{"compound": "Cd4 Na3 (017)", "space_group": "#71", "method": "r2SCAN+rVV10", "work function [eV]": 3.34}
{"compound": "Fe1 Pa1 Sc2 (031)", "space_group": "#62", "method": "r2SCAN", "work function [eV]": 3.60}
{"compound": "cubic trivanadium silicide (310)", "experiment": "V3Si (A15 (beta-tungsten structure), Pm-3n): work function 4.4 eV ((001) face, previous measurement quoted)", "method": "PBEsol", "work function [eV]": 4.21}
{"compound": "Bi2 La1 Mg2 (0001)", "space_group": "#164", "method": "r2SCAN", "work function [eV]": 3.01}
{"compound": "Co3 Ga7 (110)", "space_group": "#229", "method": "r2SCAN", "work function [eV]": 4.20}
{"compound": "Al1 Fe3 Sc2 (11-20)", "space_group": "#194", "method": "r2SCAN", "work function [eV]": 3.80}
{"compound": "pentaniobium trisilicide (112)", "space_group": "#140", "method": "r2SCAN", "work function [eV]": 3.66}
{"compound": "LaNiIn4", "space_group": "Cmcm", "system": "(110) surface, no spin", "method": "r2SCAN+rVV10", "work function [eV]": 3.66}
{"compound": "antiperovskite Er3TlC", "space_group": "Pm-3m", "system": "(310) surface", "method": "PBEsol", "work function [eV]": 3.04}
{"compound": "Li3 N4 Ni4 Sr3 (001)", "space_group": "#71", "method": "r2SCAN", "work function [eV]": 2.57}
{"compound": "Ag5 Li5 Mg2 (110)", "space_group": "#12", "method": "r2SCAN", "work function [eV]": 3.02}
{"compound": "Ho1 Rh3 Si7 (11-20)", "space_group": "#167", "method": "r2SCAN+rVV10", "work function [eV]": 4.65}